Simulation summary

According to LDA, rhombohedral Pt₇Mn in R-3m, no. 166 (remark: doubtful) has a D(E) averaged from about 0.4 eV below to about 0.4 eV above E_F of 1.085 states/eV per atom.
According to MS-PBEl, cubic Zr₃As₄ in I-43d, no. 220 (-0.8% uniaxial strain along [001]) has a D(E) averaged from about 0.4 eV below to about 0.4 eV above E_F of 0.246 states/eV per atom.
According to r²SCAN, TiTa2W8 in C2/m has a D(E) averaged from about 0.4 eV below to about 0.4 eV above E_F of 0.528 states/eV per atom, an arithmetic mean of the Voigt and Reuss shear moduli of 107.2 GPa, an E_VRH of 284.4 GPa, a ν_VRH of 0.326, a v_L (polycrystal) of 4.869 km/s and a shear sound speed (polycrystalline) of 2.473 km/s.
At the r²SCAN+D3(BJ) level, trigonal Sn₃ZrS₆Te₂ in P3m1, no. 156 shows a D(E) averaged from about 0.4 eV below to about 0.4 eV above E_F of 0.188 states/eV per atom.
At the LDA level, tetragonal Bi₄SrO₆Br₂ in I4/mmm, no. 139 shows a D(E) averaged from about 0.4 eV below to about 0.4 eV above E_F of 0.179 states/eV per atom.
According to BEEF-vdW, monoclinic Sn₂Au₅Cu₅ in P2, no. 3 (at 2.5 GPa) has a D(E) averaged from about 0.4 eV below to about 0.4 eV above E_F of 0.281 states/eV per atom.
At the r²SCAN level, orthorhombic Sn₆S₂SeTe₃ in Pmmm, no. 47 (on the lattice of Pb6S2SeTe3) shows a D(E) averaged from about 0.4 eV below to about 0.4 eV above E_F of 0.074 states/eV per atom.
According to GGA-PBEsol, hexagonal SnGa₅Ba₅ in P-6m2, no. 187 has a D(E) averaged from about 0.4 eV below to about 0.4 eV above E_F of 0.430 states/eV per atom.
According to AM05, monoclinic Al₅VTi₆ in P2/m, no. 10 has a D(E) averaged from about 0.4 eV below to about 0.4 eV above E_F of 0.951 states/eV per atom.
At the HSE level, orthorhombic AgAuLa₂Mg₄ in Amm2, no. 38 (Amm2 order with 67% unlike pairs) shows a D(E) averaged from about 0.4 eV below to about 0.4 eV above E_F of 0.487 states/eV per atom.
At the BEEF-vdW level, Sn4SSe6Te in P3m1 shows a D(E) averaged from about 0.4 eV below to about 0.4 eV above E_F of 0.158 states/eV per atom.
According to LAK, tetragonal InRhRuHf in P4/nmm, no. 129 (remark: doubtful) has a D(E) averaged from about 0.4 eV below to about 0.4 eV above E_F of 0.193 states/eV per atom.
At the mBEEF level, monoclinic HfZr₃Se₂Te₆ in P2/m, no. 10 shows a D(E) averaged from about 0.4 eV below to about 0.4 eV above E_F of 0.208 states/eV per atom.
At the HISS level, Nb6Fe7 in R-3m (at 2 GPa) shows a D(E) averaged from about 0.4 eV below to about 0.4 eV above E_F of 0.542 states/eV per atom, a spin polarization near the Fermi level of 33.27 % and a max. atomic spin moment m_s of 2.978 μ_B.
At the LDA level, tetragonal Rh₄Mg₂SrSi₄ in I-42m, no. 121 (at 5 GPa) shows a D(E) averaged from about 0.4 eV below to about 0.4 eV above E_F of 0.346 states/eV per atom.
At the LDA level, triclinic C₂₈H₁₅N₅ in P-1, no. 2 (at 1 GPa) shows a D(E) averaged from about 0.4 eV below to about 0.4 eV above E_F of 0.092 states/eV per atom.
At the r²SCAN level, CoRu5Sn6 in C2/m (-2.4% biaxial strain in the (001) plane) shows a D(E) averaged from about 0.4 eV below to about 0.4 eV above E_F of 0.647 states/eV per atom, a spin polarization near the Fermi level of -33.49 % and a max. atomic spin moment m_s of 1.837 μ_B.
At the GGA-PBEsol level, Lu6TaO12 in R-3 (on the lattice of Y6TaO12) (remark: doubtful: the average over energy may be far from the value at the Fermi level itself, and can even change the other way) shows a D(E) averaged from about 0.4 eV below to about 0.4 eV above E_F of 0.566 states/eV per atom.
At the WC level, LaPdMnGe2 in I-4m2 (spins 120° spiral) shows a D(E) averaged from about 0.4 eV below to about 0.4 eV above E_F of 0.545 states/eV per atom and a max. atomic spin moment m_s of 3.168 μ_B.
At the HSE level, trigonal Ta₃Si₅C₈ in P3m1, no. 156 shows a D(E) averaged from about 0.4 eV below to about 0.4 eV above E_F of 0.219 states/eV per atom.
According to vdW-DF, triclinic In₂Au₃Pd₂Ni₂ in P-1, no. 2 (P-1 order with 57% unlike pairs) has a D(E) averaged from about 0.4 eV below to about 0.4 eV above E_F of 0.519 states/eV per atom.
At the PBEsol+SOC level, trigonal Sn₂VTiS₈ in P-3m1, no. 164 shows a D(E) averaged from about 0.4 eV below to about 0.4 eV above E_F of 0.285 states/eV per atom, a max. atomic spin moment m_s of 1.110 μ_B and a largest absolute orbital contribution to an atom's magnetic moment of 0.013 μ_B.
According to r²SCAN, AuAgGe4P4 in P2/c has a D(E) averaged from about 0.4 eV below to about 0.4 eV above E_F of 0.283 states/eV per atom.
At the MVS level, tetragonal chromium nitride in I4/mmm, no. 139 shows a D(E) averaged from about 0.4 eV below to about 0.4 eV above E_F of 0.211 states/eV per atom and a max. atomic spin moment m_s of 2.678 μ_B. When CrN (orthorhombic antiferromagnetic, Pnma) is measured, the ordered moment is 2.36 μB (for Cr, neutron diffraction).
According to r²SCAN, tetragonal Sn₂ZnNi₉ in P4/mmm, no. 123 has a D(E) averaged from about 0.4 eV below to about 0.4 eV above E_F of 0.726 states/eV per atom, a spin polarization near the Fermi level of -40.91 %, an arithmetic mean of the Voigt and Reuss shear moduli of 84.21 GPa, an E_VRH of 219.7 GPa, a single-crystal elastic constant C11 of 263.6 GPa and a single-crystal elastic constant C12 of 147.4 GPa.
According to r²SCAN, BaPbHfNbO6 in P42/mmc (remark: doubtful: the average over energy may be far from the value at the Fermi level itself, and can even change the other way) has a D(E) averaged from about 0.4 eV below to about 0.4 eV above E_F of 0.303 states/eV per atom.
At the vdW-DF2 level, tetragonal strontium molybdate(IV) in I4/mcm, no. 140 shows a D(E) averaged from about 0.4 eV below to about 0.4 eV above E_F of 0.471 states/eV per atom.
According to BEEF-vdW, RuTiTaO6 in P42nm (-1% biaxial strain in the (001) plane) has a D(E) averaged from about 0.4 eV below to about 0.4 eV above E_F of 0.329 states/eV per atom, a spin polarization near the Fermi level of -71.05 % and a max. atomic spin moment m_s of 0.779 μ_B.
According to OFR2, monoclinic In₂AgAu₈ in C2/m, no. 12 has a D(E) averaged from about 0.4 eV below to about 0.4 eV above E_F of 0.296 states/eV per atom.
At the GGA-PBEsol level, AgPd3Au2Sn8 in Pm shows a D(E) averaged from about 0.4 eV below to about 0.4 eV above E_F of 0.364 states/eV per atom.
At the optPBE-vdW level, cubic InNi₄BaO₇ in F-43m, no. 216 (spins up-up-down-down) shows a D(E) averaged from about 0.4 eV below to about 0.4 eV above E_F of 0.797 states/eV per atom, a max. atomic spin moment m_s of 1.334 μ_B and a total energy relative to the ferromagnetically initialised calculation of 35.37 meV per Ni atom.
According to r²SCAN, rhombohedral Pb₄Mg₃S₇ in R-3m, no. 166 (at 3 GPa) has a D(E) averaged from about 0.4 eV below to about 0.4 eV above E_F of 0.038 states/eV per atom.